Q: What does DFT-PBE give for KAu3Sn3 (Pmmn)?
A: The V/N is 25.3 Å^3/atom.
As measured, it has a volume of 23.64 Å³/atom (293 K, diffraction).

Q: What does DFT-r2SCAN give for Li3Ni2OsO6 (C2/m)?
A: The V/N is 9.1 Å^3/atom.

Q: What does DFT-PBEsol give for Li3ZnScS4 (Pm)?
A: The V/N is 17.8 Å^3/atom.

Q: What does r2SCAN+U give for CoReO4 (Cmmm)?
A: The V/N is 10.8 Å^3/atom.